With DFT (PBEsol), we obtain for Ba3Si4 [No. 136] a lattice parameter a of 8.388 Å and a c-axis length of 11.80 Å. When it is measured, a = 8.523, c = 11.832 Å. With r2SCAN meta-GGA, we obtain for Au substituting for Pd in HfPd2 [I4/mmm] (1 in 18) a lattice parameter a of 3.410 Å, a c-axis length of 8.699 Å, an average distance from the dopant site to its 10 nearest neighbors of 2.852 Å and a change in average atomic volume of 0.502 %. Calculations on mercury incorporated on the indium sublattice (site 3 of 4) in AlIn7N8 [No. 111] (x_Hg = 14.3%) with r2SCAN meta-GGA yield a lattice parameter a of 4.908 Å, a c-axis length of 10.02 Å, an average distance from the dopant site to its 4 nearest neighbors of 2.298 Å and a change in average atomic volume of 1.375 %. With DFT (PBEsol), we obtain for an ultrathin sheet of germanium(II) selenide (GeSe) a lattice parameter a of 3.941 Å, a unit-cell edge length b of 4.057 Å, an average nearest-neighbor distance of 2.495 Å, a vertical distance between the top and bottom atoms of 2.646 Å and an average distance from Se to its 3 nearest neighbors of 2.613 Å. With DFT (PBE), we obtain for cadmium germanium nitride (CdGeN2) [No. 160] a lattice parameter a of 3.345 Å, a c-axis length of 17.41 Å, a calculated density of 6.290 g cm⁻³, an average nearest-neighbor distance of 1.947 Å and a closest atom–atom distance of 1.773 Å. Calculations on iron dichloride (FeCl2) [No. 166] with rev-vdW-DF2 yield a lattice parameter a of 3.471 Å, a c-axis length of 17.54 Å, a calculated density of 3.450 g cm⁻³, an average nearest-neighbor distance of 2.449 Å and an average interlayer spacing of 5.847 Å. In experiments on FeCl2 (R-3m), a = 3.593, c = 17.58 Å (lawrencite, 298 K, X-ray diffraction) and the density is 3.16 g/cm³ (lawrencite, specific gravity). With DFT (PBE), we obtain for Ir2Ru [No. 164] a lattice parameter a of 2.719 Å, a c-axis length of 6.686 Å, a calculated density of 18.84 g cm⁻³, an average nearest-neighbor distance of 2.697 Å and a closest atom–atom distance of 2.697 Å. With PBE+D3(BJ), we obtain for bismuth incorporated on the tin sublattice in SnNbTe4 [No. 10] (1/4 substitution) a lattice parameter a of 6.215 Å, a unit-cell edge length b of 3.784 Å, a c-axis length of 7.451 Å, an average distance from the dopant site to its 6 nearest neighbors of 3.069 Å and a change in average atomic volume of 0.896 %. With DFT (PBE), we obtain for lead zirconate titanate 50/50 (Pb2ZrTiO6) [No. 99] a lattice parameter a of 5.672 Å, a c-axis length of 4.433 Å, a calculated density of 7.561 g cm⁻³, an average nearest-neighbor distance of 2.047 Å and an average distance from Pb to its 4 nearest neighbors of 2.534 Å. Calculations on AlCu2Ag2 [No. 107] with DFT (PBEsol) yield a lattice parameter a of 2.981 Å, a c-axis length of 15.90 Å, a calculated density of 8.692 g cm⁻³, an average nearest-neighbor distance of 2.568 Å and a closest atom–atom distance of 2.475 Å. With DFT-LDA, we obtain for ZnMg2O3 [No. 11] a lattice parameter a of 5.114 Å, a unit-cell edge length b of 2.963 Å, a c-axis length of 7.246 Å, a calculated density of 4.901 g cm⁻³, an average nearest-neighbor distance of 2.080 Å and a conventional unit-cell parameter β of 90.07 °. Calculations on TiPbBa2O6 [No. 225] with DFT (PBE) yield a lattice parameter a of 8.348 Å. Calculations on a (110) film of Al2Cu (about 8 Å thick) with DFT (PBE) yield a lattice parameter a of 4.091 Å, a unit-cell edge length b of 5.786 Å, an average nearest-neighbor distance of 2.517 Å and a vertical distance between the top and bottom atoms of 6.254 Å. With rev-vdW-DF2, we obtain for GST-124 (GeSb2Te4) [No. 160] a lattice parameter a of 4.284 Å, a c-axis length of 41.22 Å, a calculated density of 6.286 g cm⁻³, an average nearest-neighbor distance of 2.992 Å and an average interlayer spacing of 13.74 Å. Experiment gives GeSb2Te4 (stable, layered, R-3m) a density of 6.467 g/cm³ (calculated from lattice parameters). Calculations on zirconium(IV) oxide (ZrO2) [No. 68] (at a (110) biaxial strain of +2%) with DFT (PBEsol) yield a lattice parameter a of 5.010 Å, a unit-cell edge length b of 5.174 Å and a c-axis length of 5.280 Å. With DFT (PBEsol), we obtain for a thin (100)-oriented layer of tungsten(IV) oxide (WO2) (with a thickness of about 10 Å) a lattice parameter a of 2.678 Å, a unit-cell edge length b of 4.966 Å, an average nearest-neighbor distance of 1.937 Å and a vertical distance between the top and bottom atoms of 10.06 Å. With DFT (PBEsol), we obtain for CuAu-I InAlAs2 (at a (001) biaxial strain of +2.4%, indices referred to the ordered structure's axes) a lattice parameter a of 4.258 Å and a c-axis length of 5.715 Å. With DFT (PBE), we obtain for oxygen incorporated on the nitrogen sublattice (next to 1 Ge and 3 Zn) in zinc germanium dinitride (ZnGeN2) [No. 156] (1/18 substitution) a lattice parameter a of 3.234 Å, a c-axis length of 5.348 Å, an average distance from the dopant site to its 4 nearest neighbors of 2.046 Å and a change in average atomic volume of 1.113 %. Calculations on Sb substituting for P (4-fold site) in a sheet of PTaC2 (1 in 8) with DFT (PBE) yield a lattice parameter a of 3.223 Å, a vertical distance between the top and bottom atoms of 9.331 Å, an average distance from the dopant site to its 4 nearest neighbors of 2.179 Å and a relative variation of the area per atom of 3.790 %. Calculations on Hf3SSe2Te3 [No. 156] with r2SCAN+D3(BJ) yield a lattice parameter a of 3.825 Å and a c-axis length of 19.36 Å. With DFT (PBEsol), we obtain for yttrium incorporated on the lutetium sublattice in lutetium dihydride (LuH2) [No. 139] (-2% biaxial strain in the (001) plane, 1/8 doping) a lattice parameter a of 3.439 Å, a c-axis length of 5.096 Å, an average distance from the dopant site to its 8 nearest neighbors of 2.182 Å and a change in average atomic volume of 0.950 %. Calculations on aluminum incorporated on the nickel sublattice in Ni2Pt [No. 164] (x_Al = 12.5%) with DFT (PBEsol) yield a lattice parameter a of 2.637 Å, a c-axis length of 6.186 Å, an average distance from the dopant site to its 12 nearest neighbors of 2.589 Å and a change in average atomic volume of 1.141 %. With DFT (PBE), we obtain for phosphorus incorporated on the tin sublattice in SnGe5Si2 [No. 156] (1/4 substitution) a lattice parameter a of 4.063 Å, a c-axis length of 13.38 Å, an average distance from the dopant site to its 4 nearest neighbors of 2.452 Å and a change in average atomic volume of -1.730 %. Calculations on ZrHfN2 [No. 123] with DFT (PBEsol) yield a lattice parameter a of 3.199 Å, a c-axis length of 4.520 Å, a calculated density of 10.69 g cm⁻³, an average nearest-neighbor distance of 2.260 Å and a closest atom–atom distance of 2.260 Å. With DFT (PBE), we obtain for In2AgKSe2 [No. 164] a lattice parameter a of 4.066 Å, a c-axis length of 11.48 Å, a calculated density of 5.402 g cm⁻³, an average nearest-neighbor distance of 2.925 Å and a closest atom–atom distance of 2.812 Å. Calculations on lead incorporated on the gallium sublattice in GaFe [No. 221] (1/16 substitution) with r2SCAN meta-GGA yield a lattice parameter a of 2.989 Å, an average distance from the dopant site to its 8 nearest neighbors of 2.761 Å and a change in average atomic volume of 5.508 %. Calculations on ZnPtF6 [R-3] with DFT (PBEsol) yield a lattice parameter a of 5.002 Å and a c-axis length of 13.74 Å. As measured, ZnPtF6 (R-3) has a = 4.98, c = 13.83 Å (LiSbF6 type, powder). With DFT (PBEsol), we obtain for arsenic incorporated on the tellurium sublattice in rock-salt lead monotelluride (1/16 substitution) a lattice parameter a of 6.391 Å, an average distance from the dopant site to its 6 nearest neighbors of 3.017 Å and a change in average atomic volume of -1.894 %. Calculations on an ultrathin sheet of SnTiS2Se2 with DFT (PBE) yield a lattice parameter a of 3.579 Å, a unit-cell edge length b of 6.497 Å, an average nearest-neighbor distance of 2.518 Å, a vertical distance between the top and bottom atoms of 3.131 Å and an average distance from S to its 2 nearest neighbors of 2.457 Å. With DFT (PBE), we obtain for a thin (100)-oriented layer of cobalt monoaluminide (CoAl) (thickness t ≈ 8 Å (ordered-cell indices)) a lattice parameter a of 3.606 Å, a unit-cell edge length b of 5.063 Å, an average nearest-neighbor distance of 2.435 Å and a vertical distance between the top and bottom atoms of 6.901 Å. With r2SCAN meta-GGA, we obtain for FeB-type titanium monosilicide a lattice parameter a of 6.514 Å, a unit-cell edge length b of 3.634 Å and a c-axis length of 4.992 Å. In the lab, it shows a = 6.55, b = 3.64, c = 4.99 Å (published cell of synthetic TiSi, on the paper's own axes). Calculations on NbTaC2 [No. 187] with DFT (PBE) yield a lattice parameter a of 3.110 Å, a c-axis length of 5.354 Å, a calculated density of 11.03 g cm⁻³, an average nearest-neighbor distance of 2.238 Å and a closest atom–atom distance of 2.237 Å.